Computed values

With r2SCAN+SOC, we obtain for Ca8PtIn2 in C2/m a theoretical band gap of 0.0 eV.

Calculations on a (100) slab of MgCu$_{2}$SiS$_{4}$ in I$\bar{4}$2m, No. 121 (8.1 Å film) with HSE06 hybrid DFT yield a theoretical band gap of 1.8 eV. In experiments on bulk MgCu2SiS4 (Pmn21), the band gap is 3.2 eV (powder, UV/Vis/NIR diffuse reflectance).

Calculations on an isolated sheet of Hf$_{4}$VS$_{8}$Se$_{2}$ in Cm, No. 8 (1 layer) with HSE06+D3(BJ) yield a theoretical band gap of 0.9 eV.

With DFT (PBEsol), we obtain for the (111) facet of Cs2WBr6 in No. 225 (12.2 Å thick film) a theoretical band gap of 0.0 eV.

Calculations on a (001) slab of GaAl$_{4}$N$_{5}$ in Immm, No. 71 (21.7 Å film) with HSE06 hybrid DFT yield a theoretical band gap of 2.4 eV.

Calculations on a (10$\bar{1}$0) slab of Ti$_{6}$CuTe$_{2}$ in P$\bar{6}$2m, No. 189 (18.3 Å film) with HSE06 hybrid DFT yield a theoretical band gap of 0.0 eV.

Calculations on a (100) slab of Ag$_{2}$AlBO$_{4}$ in I$\bar{4}$, No. 82 (7.2 Å film) with optPBE-vdW yield a theoretical band gap of 1.1 eV.

With r2SCAN meta-GGA, we obtain for a (010) slab of Ba$_{4}$SrAu in P2$_{1}$/m, No. 11 (12.5 Å film) a theoretical band gap of 0.0 eV.

With HSE06 hybrid DFT, we obtain for KNaTa2O6 in P4/mmm a theoretical band gap of 3.6 eV.

Calculations on a (100) slab of PdNi$_{4}$Cu$_{4}$ in I4/mmm, No. 139 (7.6 Å film) with HSE06 hybrid DFT yield a theoretical band gap of 0.0 eV.

With HSE06 hybrid DFT, we obtain for Cu$_{3}$ScAl$_{2}$SiSe$_{8}$ in P$\bar{4}$, No. 81 a theoretical band gap of 2.7 eV.

With HSE06 hybrid DFT, we obtain for a (001) slab of Pd$_{8}$AuIn$_{2}$ in Immm, No. 71 (18.0 Å film) a theoretical band gap of 0.0 eV.